{"compound": "Rb2InGaAs2O", "space_group": "Cm", "system": "at 1 GPa", "method": "r2SCAN-L", "computed smallest valence-to-conduction band gap at the same k-point [eV]": 1.271}
{"compound": "corundum-type indium oxide", "space_group": "#167", "system": "[1-100] axis strained uniaxially by -3%", "method": "HSE06", "computed smallest valence-to-conduction band gap at the same k-point [eV]": 2.745, "strain energy Es [meV/atom]": 7.663, "uniaxial stress (tension positive) [GPa]": -6.228, "measured": "unstrained In2O3 (Ia-3): band gap = 2.7 eV"}
{"compound": "ScSeCl7", "space_group": "#1", "method": "SG4", "computed smallest valence-to-conduction band gap at the same k-point [eV]": 2.985}
{"compound": "HfO3", "space_group": "#63", "method": "N12", "computed smallest valence-to-conduction band gap at the same k-point [eV]": 3.517}
{"compound": "C7H5As", "space_group": "#7", "method": "rVV10", "computed smallest valence-to-conduction band gap at the same k-point [eV]": 2.567}
{"compound": "Au2CuAsO4", "space_group": "P1", "method": "B1WC", "computed smallest valence-to-conduction band gap at the same k-point [eV]": 1.545}
{"compound": "ordered Hg0.75Mg0.25S", "space_group": "#38", "method": "HSE06", "computed smallest valence-to-conduction band gap at the same k-point [eV]": 1.161}
{"compound": "gallium(II) sulfide (GaS)", "space_group": "#166", "system": "under biaxial strain of -2% in the (10-10) plane", "method": "MN12-SX", "computed smallest valence-to-conduction band gap at the same k-point [eV]": 2.709, "measured": "GaS (3-layer polytype, R-3m): band gap = 2.55 eV (film, room-temperature photoluminescence)"}
{"compound": "Pb5S2SeTe2", "space_group": "I4mm", "system": "+3% biaxial strain in the (110) plane, other dimensions held", "method": "r2SCANh", "computed smallest valence-to-conduction band gap at the same k-point [eV]": 1.385}
{"compound": "C28H30O2S2", "space_group": "#2", "system": "at 3 GPa", "method": "DD-PBE0", "computed smallest valence-to-conduction band gap at the same k-point [eV]": 2.090}
{"compound": "In2Ga2STe5", "space_group": "Cm", "method": "HSE06", "computed smallest valence-to-conduction band gap at the same k-point [eV]": 0.791}
{"compound": "C6H10S2", "space_group": "P21/c", "system": "+0.75% biaxial strain in the (001) plane", "method": "HISS", "computed smallest valence-to-conduction band gap at the same k-point [eV]": 5.339, "hole effective mass mh* harmonically averaged over directions [m_e]": 1.500}
{"compound": "silver pyrosilicate (Ag6Si2O7)", "space_group": "#12", "method": "AM05", "computed smallest valence-to-conduction band gap at the same k-point [eV]": 0.210}
{"compound": "alpha-arsenic telluride", "system": "[001] axis strained uniaxially by +3%", "method": "HSE06+D3(BJ)", "computed smallest valence-to-conduction band gap at the same k-point [eV]": 0.895, "measured": "unstrained As2Te3 (monoclinic, C2/m): band gap = 1.0 eV (0 K)"}
{"compound": "In2Al3PAs4", "space_group": "#44", "system": "(001) biaxial strain, ε∥ = +3%, ε⊥ = 0", "method": "evGW@r2SCAN", "computed smallest valence-to-conduction band gap at the same k-point [eV]": 1.612}
{"compound": "zinc oxide (ZnO)", "system": "under biaxial strain of +1.2% in the (10-10) plane", "method": "SCAN+rVV10", "computed smallest valence-to-conduction band gap at the same k-point [eV]": 1.076, "measured": "unstrained ZnO (P63mc): band gap = 3.2 eV (bulk)"}
{"compound": "Cd8SeS3Te4", "space_group": "C2", "method": "HSE06", "computed smallest valence-to-conduction band gap at the same k-point [eV]": 1.552, "hole effective mass mh* harmonically averaged over directions [m_e]": 0.311}
{"compound": "ordered Si0.2Ge0.8", "space_group": "#166", "system": "at 4.5 GPa", "method": "evGW0@r2SCAN", "computed smallest valence-to-conduction band gap at the same k-point [eV]": 1.263, "measured": "Si0.2Ge0.8 (hexagonal (lonsdaleite, 2H) random alloy, P63/mmc): band gap = 0.57 eV (nanostructure, 4 K, photoluminescence)"}
{"compound": "LaScCu2O4", "space_group": "#164", "method": "HSE06", "computed smallest valence-to-conduction band gap at the same k-point [eV]": 3.679, "modulus of rigidity (Hill average) [GPa]": 29.93, "Young's modulus (Voigt–Reuss–Hill average) [GPa]": 82.85, "stiffness matrix element C11 [GPa]": 159.0, "stiffness matrix element C12 [GPa]": 78.84, "stiffness matrix element C13 [GPa]": 90.49}
{"compound": "calcium-ferrite-type CaGa2O4", "method": "evGW0@r2SCAN", "computed smallest valence-to-conduction band gap at the same k-point [eV]": 5.658}
{"compound": "barium thiosilicate (Ba2SiS4)", "space_group": "#40", "system": "using the Sr2SiS4 cell parameters", "method": "DSH", "computed smallest valence-to-conduction band gap at the same k-point [eV]": 4.765}
{"compound": "KSbI4", "space_group": "#12", "method": "DD-RSH-CAM", "computed smallest valence-to-conduction band gap at the same k-point [eV]": 2.787}
{"compound": "Zr2SnSe6", "space_group": "#162", "method": "HSE12", "computed smallest valence-to-conduction band gap at the same k-point [eV]": 1.083}
{"compound": "CBrN", "space_group": "#129", "method": "HSE06+D3", "computed smallest valence-to-conduction band gap at the same k-point [eV]": 6.761}
{"compound": "HgCdSeTe", "space_group": "P-4m2", "system": "on the lattice of HgZnSeTe", "method": "HSE06", "computed smallest valence-to-conduction band gap at the same k-point [eV]": 0.764}
{"compound": "BaSnHf2O6", "space_group": "#25", "method": "HSE06@PBE", "computed smallest valence-to-conduction band gap at the same k-point [eV]": 4.226}
{"compound": "ordered Hg0.4Cd0.6Te", "space_group": "#160", "system": "(11-20) biaxial strain, ε∥ = +2%, ε⊥ = 0", "method": "HSE06", "computed smallest valence-to-conduction band gap at the same k-point [eV]": 0.542, "strain energy Es [meV/atom]": 7.259, "mean in-plane stress σ∥ (positive = tensile) [GPa]": 1.691}
{"compound": "MgHgTe2", "space_group": "C2/c", "method": "DSH", "computed smallest valence-to-conduction band gap at the same k-point [eV]": 2.071}
{"compound": "Bi2TeSeS", "space_group": "#12", "method": "PBEsol0", "computed smallest valence-to-conduction band gap at the same k-point [eV]": 1.041}
{"compound": "Cd3S2Te", "space_group": "#8", "system": "under biaxial strain of +3% in the (001) plane", "method": "GW (G0W0 from PBEsol)", "computed smallest valence-to-conduction band gap at the same k-point [eV]": 1.045}
{"compound": "C16H4Cl4N4", "space_group": "P-1", "system": "-0.5% biaxial strain in the (010) plane", "method": "HSE06+D3(BJ)", "computed smallest valence-to-conduction band gap at the same k-point [eV]": 2.311}
{"compound": "ScZrTaO6", "space_group": "#102", "method": "r2SCAN", "computed smallest valence-to-conduction band gap at the same k-point [eV]": 3.892}